Computed values

Bi3 Se4 (No. 166) was studied in optB86b-vdW, where its cell volume per atom equals 29.0 Å^3/atom. In experiments on it, the volume is 29.67 Å³/atom (diffraction).